Zr5Zn (space group #189) | r²SCAN | lattice parameter along the a axis 5.450 angstrom | lattice parameter c 5.095 angstrom | ρ 6.608 g/cm³ | average distance from each atom to its closest neighbor 3.054 angstrom | minimum first-shell coordination distance d_min of Zr 2.986 angstrom | longest Zr–neighbour distance in the first coordination sphere 3.230 angstrom
IrPd3 (space group I4/mmm) | r²SCAN | resistivity–mean free path product in the basal plane 6.486 10⁻¹⁶ Ω m² | ρ0λ along c 10.79 10⁻¹⁶ Ω m²
RhCu2Al2 (space group #156) | GGA-PBEsol | frequency of the lowest Γ-point optical mode (negative values denote imaginary frequencies) 135.4 cm⁻¹
La3ZnCdSn2 (space group #44) | TM | DOS near EF (about ±0.4 eV) 0.894 states/eV per atom
Lu3InC6N12 (space group #146) | r²SCAN | frequency of the highest optical mode at Γ in the computed cell 2270 cm⁻¹ | ΔE_mix vs. R-3c Lu2C3N6 and R-3c In2C3N6 4.700 meV per atom
Pd5Pb7 (space group #107), constrained to the Pd5Sn7 lattice | GGA-PBEsol | frequency of the lowest Γ-point optical mode (negative values denote imaginary frequencies) 35.55 cm⁻¹
TiSn2S3Se3 (space group #146) | LDA | calculated band-gap energy 0.00 eV
beta-cobalt pyroarsenate (space group #12) | HSE | mean atomic volume 12.0 Å3/atom; vs observed: Co2As2O7 (P-1): volume = 11.81 Å³/atom (295 K, diffraction)
La6P2Se3S (space group C2) | r²SCAN (remark: without LO-TO splitting) | highest optical phonon frequency at Γ 269 cm⁻¹
Sc3CuO6 (space group #2) | GGA-PBEsol | frequency of the lowest Γ-point optical mode (negative values denote imaginary frequencies) 146.7 cm⁻¹
LiMn2IO6 (space group #146) | HSE (remark: without LO-TO splitting) | highest optical phonon frequency at Γ 743 cm⁻¹
magnesium aluminate spinel (space group #227), -1.5% axial strain in the [111] direction | r²SCAN | lattice parameter along the a axis 8.054 angstrom | ρ 3.618 g/cm³ | average distance from each atom to its closest neighbor 1.911 angstrom | minimum first-shell coordination distance d_min of Mg 1.921 angstrom | longest Mg–neighbour distance in the first coordination sphere 1.935 angstrom | avg. transverse strain εT 0.302 %; vs observed: unstrained MgAl2O4 (face-centred cubic, Fd-3m): a = 8.083 Å; unstrained MgAl2O4 (spinel, Fd-3m): density = 3.58 g/cm³ (transparent ceramic)
MgTiCu4 (space group F-43m) | r²SCAN | mean atomic volume 13.5 Å3/atom
LiThNSe (space group #166), shear strain of +2.25% between the [11-20] and [1-100] directions | HSE | frequency of the lowest Γ-point optical mode (negative values denote imaginary frequencies) 84.16 cm⁻¹
Al2BAs3 (space group #156), -0.5% axial strain in the [0001] direction | r²SCAN | lattice parameter along the a axis 3.818 angstrom | lattice parameter c 9.433 angstrom | ρ 4.038 g/cm³ | average distance from each atom to its closest neighbor 2.267 angstrom | minimum first-shell coordination distance d_min of B 2.073 angstrom | longest B–neighbour distance in the first coordination sphere 2.298 angstrom
CdTe (cadmium telluride), -1.6% axial strain in the [110] direction | r²SCAN | strain energy Es 1.146 meV per atom | longitudinal stress in uniaxial tension (+) or compression (−) -0.650 GPa
Mg3BN3 (magnesium boron nitride) (space group #123), (001) biaxial strain, ε = -1% | rVV10 | mean atomic volume 10.7 Å3/atom; vs observed: unstrained Mg3BN3 (P63/mmc): volume = 12.46 Å³/atom (diffraction)
CaNiCu (space group #74) | PET-OMat-S (machine-learned potential) | compression modulus 80 GPa
SrAuSi2P3 (space group #11) | optB88-vdW | mean atomic volume 22.6 Å3/atom
AgSc4Zr (space group P4/mmm), on the lattice of MgSc4Zr | HSE12s | DOS near EF (about ±0.2 eV) 0.968 states/eV per atom
Li2MgIn (space group #225) | BEEF-vdW | DOS near EF (about ±0.2 eV) 0.312 states/eV per atom | mean carrier speed at the Fermi energy 10.03 10⁵ m/s | isotropically averaged Drude plasma energy 6.609 eV | ρ0λ averaged over transport directions 11.39 10⁻¹⁶ Ω m²
LaTiAs (space group #129) | PET-MAD-S 1.6 (machine-learned potential) | compression modulus 61 GPa
Ti6AgSn (space group #187) | r²SCAN+SOC | formation energy per atom -0.12 eV/atom
Bi2InTeSe3Cl (space group #8) | MS-PBEl | electron band mass 0.25 m_e
Sr2Au (space group Pnnm), +1.2% biaxial strain in the (010) plane | GGA-PBEsol | DOS near EF (about ±0.2 eV) 0.584 states/eV per atom | strain energy Es 1.151 meV per atom | mean in-plane normal stress in the tension-positive convention 0.315 GPa
Ni3Sn (space group P63/mmc), -0.8% biaxial strain in the (0001) plane | HSE | calculated band-gap energy 0.00 eV; vs observed: unstrained Ni3Sn (P63/mmc): band gap = 0 eV (a metal, no gap)
KH3N3C3O3Cl (space group R3m) | MACE-MPA-0 (machine-learned potential) | mean atomic volume 15.0 Å3/atom
Tl2HgSiSe4 (space group #121) | LDA | mean atomic volume 25.0 Å3/atom
Ga2AsSb (space group #166) | PET-OMAD-S (machine-learned potential) | compression modulus 65 GPa
SnCGeSi5 (space group #25), shear strain of +4.5% between the [001] and [010] directions | HSE | frequency of the lowest Γ-point optical mode (negative values denote imaginary frequencies) 72.96 cm⁻¹
CoIr5 (space group #123) | GGA-PBEsol | calculated band-gap energy 0.00 eV
Ni2InSn (space group P4/mmm) | HSE | calculated band-gap energy 0.00 eV